Computed values

TiPt6Pd in P4/mmm, tetragonal, (001) biaxial strain, ε = +2% by DFT-r2SCAN -> D(E) averaged from about 0.2 eV below to about 0.2 eV above EF 0.897 states/eV per atom, mean in-plane stress σ∥ (positive = tensile) 4.914 GPa
Hf3Al2B4 in R32, rhombohedral, uniaxial strain ε = +0.8% along [1-100] by DFT-r2SCAN -> D(E) averaged from about 0.2 eV below to about 0.2 eV above EF 0.126 states/eV per atom, E_strain 0.747 meV atom⁻¹, applied uniaxial stress (σ > 0 for tension) 2.353 GPa
Ca6S5Se in C2/m, monoclinic by PET-OMAD-S (machine-learned potential) -> V/N 22.8 A^3/atom
KLiTe in P4/nmm, tetragonal by DFT-PBEsol -> V/N 29.1 A^3/atom [lab value: volume = 30.12 Å³/atom (diffraction)]
Ge7S5SeTe in R3m, rhombohedral by DFT-PBEsol -> G_Hill 33.39 GPa, Young's modulus E in the Hill approximation 82.04 GPa, elastic modulus C11 121.4 GPa, elastic modulus C12 28.79 GPa, elastic modulus C13 30.99 GPa
LuAl2Si2 in P-3m1, trigonal, (0001) biaxial strain, ε = +0.8% by DFT-HSE06 (remark: without LO-TO splitting) -> top zone-centre optical mode 382 1/cm
Y3InAg2 in P-3m1 by DFT-PBEsol -> ΔEf -0.42 eV atom⁻¹
In2Al4AsPSb4 in Cm, monoclinic by MS0 -> formation energy referenced to the P3m1 phases of InAl2PSb2 and InAl2AsSb2 -0.387 meV atom⁻¹